First-principles data

revPBE predicts that PbSrTi₂O₆ [P4/mmm, no. 123] (under 10 GPa pressure) has a calculated direct band gap of 1.617 eV.

WC gives Zr₃TiO₈ [R3̄m, no. 166] a calculated direct band gap of 2.110 eV.

rev-vdW-DF2 gives SnPt₂S₆ [P3̄1m, no. 162] a calculated direct band gap of 1.021 eV.

PBE0@PBE gives GeSiO₄ [I4₁/a, no. 88] (in the SnSiO₄ lattice) a calculated direct band gap of 3.394 eV.

PBE predicts that m-ZrO₂ ([010]–[001] shear strain: +3.6%) has a calculated direct band gap of 3.700 eV. Experimentally, unstrained ZrO2 (monoclinic, P21/c) has a smallest direct gap of 5.3 eV (electron energy loss spectroscopy).

PBEsol gives LiZnP [F4̄3m, no. 216] (-0.5% axial strain in the [001] direction) a calculated direct band gap of 1.661 eV.

HSE06 gives Rb₂LiLuCl₆ [R3̄m, no. 166] a calculated direct band gap of 6.650 eV.

PBE gives rhombohedral double perovskite Ba₂BiTaO₆ ((0001) plane strained biaxially by +2%, remaining dimensions unchanged) a calculated direct band gap of 2.587 eV. Experimentally, Ba2BiTaO6 (R-3) has a band gap of 3.2 eV (film, 40 nm, optical absorption).

HSE06 gives MgCdSn₂O₄ [P4mm, no. 99] a calculated direct band gap of 1.948 eV.

HSE06 gives Rb2PbZnBr6 [P4/mmm] (at 1.5 GPa) a calculated direct band gap of 2.500 eV.

HSE03 predicts that SnSi₂CO₈ [P4̄m2, no. 115] has a calculated direct band gap of 4.792 eV.

HSE06@PBE predicts that Ba₂CaTeO₆ [I4/m, no. 87] has a calculated direct band gap of 4.769 eV.

PBEsol predicts that anatase TiO₂ [I4₁/amd, no. 141] (under 12 GPa pressure) has a calculated direct band gap of 2.437 eV. In the lab, TiO2 (anatase, I41/amd) at ambient pressure shows a smallest direct gap of 3.5 eV.

PBE predicts that rhombohedral perovskite LaAlO₃ (+1.5% axial strain in the [112̄0] direction) has a calculated direct band gap of 3.796 eV. When unstrained LaAlO3 (R-3c) is measured, the band gap is 5.6 eV (single crystal, optical measurement).

GW (G0W0@PBE) gives H₂Sb₂HfO₆ [P3̄m1, no. 164] (under 6 GPa pressure) a calculated direct band gap of 4.238 eV.

HSE06@PBE gives a two-dimensional (2D) nanosheet of Zr₄S₅Se₃ (+1.6% equibiaxial in-plane strain) a calculated direct band gap of 1.856 eV.